DFT results

Mg4STe3 (P-4m2) by DFT-PBEsol => calculated E<sub>g</sub> (direct) 2.075 eV
InAu<sub>7</sub>O<sub>4</sub> (C2/m, #12) by DFT-r2SCAN (remark: doubtful) => hole conductivity effective mass (directional harmonic mean) 1.030 m_e
Na<sub>2</sub>PtH<sub>6</sub> (Fm-3m, #225) by LDA (VWN) => calculated band gap 3.2 eV
GaBP<sub>2</sub> (P3m1, #156), (0001) in-plane biaxial strain of -1% by DFT (LDA) => energy difference ΔE with respect to the unstrained lattice 2.666 meV atom⁻¹, mean biaxial stress (tension positive) -2.835 GPa
SnSb2Te4, sheet by DFT-PBE => a 4.369 Å, mean distance to the closest neighbouring atom 3.082 Å, distance between the outermost atomic planes 11.14 Å
Zr<sub>3</sub>SiO<sub>4</sub> (Imm2, #44) by DFT-PBE => cell volume per atom 13 Å³/atom
HfWN<sub>2</sub> (P-6m2, #187) by PET-OMAD-S (machine-learned potential) => lowest zone-center optical phonon frequency (negative if imaginary) 108.6 cm-1
Cu5As (R32) by SevenNet-l3i5 (machine-learned potential) => ΔE<sub>f</sub> 0.0 eV/atom
wurtzite gallium nitride (P6<sub>3</sub>mc, #186), at p = 16 GPa by GW (G0W0@PBEsol) => calculated E<sub>g</sub> (direct) 3.735 eV [experimental value: GaN (wurtzite, P63mc) at ambient pressure: band gap = 3.4 eV (optical)]
InB<sub>7</sub>P<sub>5</sub>As<sub>3</sub> (Cm, #8) by PET-OMAD-S (machine-learned potential) (remark: without LO-TO splitting) => ω<sub>max</sub>(Γ) 774 cm-1
Y<sub>2</sub>Se<sub>2</sub>Te (I-4m2, #119), at p = 4 GPa by DFT-PBEsol => relative volume change -6.760 %
NbWCr2N2 (P4/nmm), +1.5% biaxial strain in the (100) plane by DFT-r2SCAN => cell volume per atom 11 Å³/atom
HfNb<sub>2</sub>N<sub>3</sub> (I4/mmm, #139) by DFT (LDA) => DOS near E<sub>F</sub> (about ±0.2 eV) 0.310 states/eV per atom
TiSi3C4 (P3m1), -3% uniaxial strain along [11-20] by GFN1-xTB (tight binding) => cell volume per atom 11 Å³/atom
MoRh (R-3m, #166), (0001) in-plane biaxial strain of -1% by DFT-PBE => lowest zone-center optical phonon frequency (negative if imaginary) 113.6 cm-1
W<sub>2</sub>GeSi<sub>3</sub> (P2/m, #10) by PET-OMat-S (machine-learned potential) => cell volume per atom 14 Å³/atom